Compound & Symmetry & Case & Method & Theoretical bandgap energy [eV] & observed \\
\hline
1T-hafnium(IV) selenide & - & - & HSE06@PBE & 1.02 & band gap 1.13 eV (1T octahedral layered) \\
tantalum titanium nitride (TaTiN₂) & #174 & at the lattice parameters of TaVN₂ & PW91 & 0.00 & - \\
Li2CdSiO4 & C2/m & - & HSE06@PBE & 3.95 & - \\
lanthanum lutetium aluminum oxide (LaLuAl₂O₆) & #155 & - & DFT-PBE & 4.97 & - \\